| compound | space group | system | functional | remark | result | measured |
|---|---|---|---|---|---|---|
| Au3Cd2 | C2/m | under uniaxial strain of +0.5% in the [010] direction | DFT-PBEsol | - | density of states N(E) averaged over approximately EF ± 0.2 eV 0.269 states/eV per atom; strain energy -0.001 meV per atom; uniaxial stress (tension positive) 0.185 GPa | - |
| NbRu3O8 | R-3 | - | DFT-PBE | - | lattice parameter a 6.986 angstrom; unit cell dimension c 8.525 angstrom; ρ_calc 7.247 g/cm3; ⟨dNN⟩ 2.013 angstrom; shortest Nb nearest-neighbour distance 2.033 angstrom; first-shell Nb bond distance (max.) 2.033 angstrom | - |
| CuPt-ordered In2AsSb | R3m | - | DFT (r2SCAN) | - | arithmetic mean of the Voigt and Reuss shear moduli 24.60 GPa; Young's modulus (Voigt–Reuss–Hill average) 63.19 GPa; C11 85.94 GPa; C12 32.46 GPa; C13 27.25 GPa; C33 94.05 GPa | - |
| ordered CsCl0.5Br0.5 | R-3m | - | DFT-PBE | - | arithmetic mean of the Voigt and Reuss shear moduli 5.86 GPa; Young's modulus (Voigt–Reuss–Hill average) 14.91 GPa; C11 18.24 GPa; C12 6.16 GPa; C13 8.38 GPa | - |
| Cd3ZnS3Se | R3m | +0.8% (10-10) biaxial strain | PBEsol+D3 | - | strain energy 0.783 meV per atom; average in-plane normal stress (+ tensile, − compressive) 0.709 GPa | - |
| TiNbC2 | R-3m | - | LAK | - | density of states N(E) averaged over approximately EF ± 0.2 eV 0.295 states/eV per atom; average band velocity magnitude at EF 6.691 10⁵ m/s | - |
| MgMn6Ga3As3 | P-6m2 | +0.8% (0001) biaxial strain | DFT-PBE | - | lattice parameter a 5.172 angstrom; unit cell dimension c 8.271 angstrom; ρ_calc 6.827 g/cm3; ⟨dNN⟩ 2.569 angstrom; shortest Mn nearest-neighbour distance 2.532 angstrom; first-shell Mn bond distance (max.) 2.662 angstrom | - |
| Ti3Nb3C4Si2 | P3m1 | - | SevenNet-l3i5 (machine-learned potential) | - | incompressibility 192 GPa | - |
| Ge2Sb2Se5 | Cm | - | PET-OMat-S (machine-learned potential) | - | E_f -0.22 eV/atom | - |
| HgAgO | F-43m | - | DFT-PBE | - | V/N 17.3 Å^3/atom | - |
| TiMg | P4/mmm | - | DFT-PBEsol | - | theoretical band gap Eg 0.00 eV | - |
| CsAgMgSe2 | P-4m2 | using the CsKMgSe2 cell parameters | DFT-PBEsol | - | theoretical direct band gap 0.494 eV | - |
| GaAlBN3 | P3m1 | P = 10 GPa | DFT-PBEsol | without LO-TO splitting | maximum zone-center phonon frequency (no LO-TO splitting) 1115 cm-1 | - |
| ordered TiSi0.5Ge1.5 | C2 | - | DFT (r2SCAN) | - | lattice parameter a 4.976 angstrom; unit-cell edge length b 8.522 angstrom; unit cell dimension c 5.006 angstrom; ρ_calc 6.156 g/cm3; ⟨dNN⟩ 2.599 angstrom | - |
| ThSbTe | P4/nmm | -2% biaxial strain in the (100) plane | DFT-PBEsol | doubtful | density of states N(E) averaged over approximately EF ± 0.2 eV 0.480 states/eV per atom | - |
| monoclinic InGaO3 | C2/m | +1.6% biaxial strain in the (001) plane, other dimensions held | DFT (LDA) | - | theoretical direct band gap 1.247 eV | unstrained InGaO3 (β-Ga2O3 type, C2/m): band gap = 3.3 eV (approximate) |
| In3AsSb2 | I-4m2 | - | DFT (r2SCAN) | without LO-TO splitting | maximum zone-center phonon frequency (no LO-TO splitting) 198 cm-1 | - |
| Pb2LuNbO6 | Fm-3m | - | DFT-PBEsol | doubtful | E_f -2.29 eV/atom | - |
| HfC | P3m1 | - | DFT (LDA) | - | density of states N(E) averaged over approximately EF ± 0.2 eV 0.336 states/eV per atom | - |
| ordered ZrS1.5Se0.5 | - | 2D sheet, using the Mo2S3Se cell parameters | DFT-PBEsol | doubtful | work function Φ 5.41 eV | - |
| Sr2ZnN2 | I4/mmm | -2% (100) biaxial strain | DFT-PBEsol | doubtful | total (electronic + ionic) dielectric constant 17.0 | - |
| cubic perovskite lithium niobate | - | - | vdW-DF-C09 | - | V/N 12.2 Å^3/atom | LiNbO3 (R3c): volume = 10.62 Å³/atom (293 K, diffraction) |
| zirconium diselenide | P-3m1 | - | GFN1-xTB (tight binding) | doubtful: it relaxed to a cell whose proportions differ from the given one's by over 8% | V/N 24.4 Å^3/atom | - |
| Mo3Mn3Pt2 | P-6m2 | +1.6% uniaxial strain along [1-100] | DFT-PBEsol | - | lattice parameter a 5.495 angstrom; unit cell dimension c 4.208 angstrom; ρ_calc 12.86 g/cm3; ⟨dNN⟩ 2.564 angstrom; shortest Mo nearest-neighbour distance 2.560 angstrom; first-shell Mo bond distance (max.) 2.909 angstrom | - |
| moissanite-6H (silicon carbide) | - | +0.5% (0001) biaxial strain | GFN1-xTB (tight binding) | - | V/N 11.4 Å^3/atom | unstrained SiC (6-layer polytype, P63mc): volume = 10.36 Å³/atom (diffraction) |
| aluminum nitride | P6_3/mmc | - | DFT (LDA) | - | harmonic mean of the directional hole effective masses 1.808 mₑ | - |
| TiMoCo4 | F-43m | under uniaxial strain of +0.5% in the [111] direction | EAM (force field) | - | strain energy 0.212 meV per atom; uniaxial stress (tension positive) 1.043 GPa | - |
| NaMn2InTe4 | I-42m | under uniaxial strain of +3% in the [110] direction | DFT-PBE | - | V/N 34.9 Å^3/atom | - |
| sinoite (disilicon dinitride oxide) | - | P = 16 GPa | SCAN | - | V/N 10.3 Å^3/atom | Si2N2O (Cmc21) at ambient pressure: volume = 11.70 Å³/atom (diffraction) |
| TiSnSe4 | - | 2D sheet, -1% equibiaxial in-plane strain | DFT-PBEsol | - | density of states N(E) averaged over approximately EF ± 0.2 eV 0.200 states/eV per atom; strain energy 2.367 meV per atom; avg. in-plane σ2D (tension > 0) -0.812 N/m | - |
| CuSnO2 | P4mm | under uniaxial strain of +3% in the [100] direction | PBE+D3(BJ) | - | density of states N(E) averaged over approximately EF ± 0.2 eV 0.478 states/eV per atom; average band velocity magnitude at EF 3.173 10⁵ m/s; uniaxial stress (tension positive) 3.097 GPa | - |
| ZrMoCN | P3m1 | under uniaxial strain of -3% in the [0001] direction | DFT (r2SCAN) | - | density of states N(E) averaged over approximately EF ± 0.2 eV 0.544 states/eV per atom; average band velocity magnitude at EF 3.643 10⁵ m/s; uniaxial stress (tension positive) -7.457 GPa | - |